Simulation summary

Experiment gives unstrained Cu2Te (phase not stated) an optical gap of 1.04 eV (approximate, optical).
Q: What does r2SCAN+D3(BJ) give for Cu₂Te (dicopper telluride) (Cmcm) (+2% isotropic strain within the (010) plane)?
A: The calculated electronic band gap is 0.00 eV.

Task: estimate the HISS result for RhPdBi (P4/nmm) (remark: without LO-TO splitting).
Answer: ω_max(Γ) 229 cm⁻¹

Task: estimate the rev-vdW-DF2 result for PdNbTe₄ (Cm).
Answer: heat of formation -0.33 eV/atom

Q: What does PBEsol give for AlVO3 (C2/m) (spins parallel)?
A: The maximum local spin moment is 1.818 Bohr magnetons.

Task: estimate the PBEsol result for Hg₃CdSTe₃ (Amm2).
Answer: Hill-averaged shear modulus G_H 13.68 GPa, Young's modulus (Voigt–Reuss–Hill average) 37.23 GPa, Poisson's ratio from the Hill-averaged bulk and shear moduli 0.361, longitudinal wave velocity of the polycrystalline aggregate 2.935 km/s, transverse elastic wave velocity in the polycrystal 1.368 km/s and elastic Debye temperature θ_D 144.3 K

Q: What does optB88-vdW give for ZrMo2SiC4 (P3m1)?
A: The density of states within about 0.2 eV of the Fermi energy is 0.336 states/eV per atom.

Experimentally, Ga3In2N5 (alloy, P63mc) has a band gap of 2.05 eV (film, optical transmission).
Q: What does r²SCAN give for Ga₃In₂N₅ (R3m) (+0.5% [112̄0] uniaxial strain)?
A: The calculated lowest direct band-gap energy E_dir is 0.500 eV.

Q: What does r²SCAN give for C12H4Br4O2 (P21/c) (at 4 GPa)?
A: The calculated electronic band gap is 0.84 eV.

Q: What does MACE-MPA-0 (machine-learned potential) give for MgBa₄O₅ (I4/m)?
A: The lowest zone-center optical phonon frequency (negative if imaginary) is -234.3 cm⁻¹.

Task: estimate the HSE06 result for Mg₂GeSe₄ (Fd3̄m).
Answer: average volume per atom 22.8 Å^3/atom

Task: estimate the r2SCAN+D3(BJ) result for C10H4N4S4 (P21/c) (remark: doubtful).
Answer: reciprocal of the direction-averaged inverse hole effective mass 1.140 mₑ

Task: estimate the PBEsol result for Al₄Ir₂Fe (I4/mmm).
Answer: average volume per atom 14.3 Å^3/atom

Task: estimate the PBEsol result for RuSrTeO₆ (P312) (-2.25% biaxial (0001) strain at constant perpendicular cell length).
Answer: magnetic moment per atom 0.22 μB/atom

Task: estimate the PBEsol result for SrCa3Rh2Ag2N2 (Fmmm).
Answer: elastic Debye temperature θ_D 333.3 K

Task: estimate the HSEsol result for FeLa₂LiO₆ (R3̄) (-3% biaxial (112̄0) strain at constant perpendicular cell length) (remark: not the ground state).
Answer: magnetic moment per atom 0.30 μB/atom

Task: estimate the HSEsol result for Fr4NaAg3S4 (C2/m) (at 4 GPa).
Answer: calculated electronic band gap 2.70 eV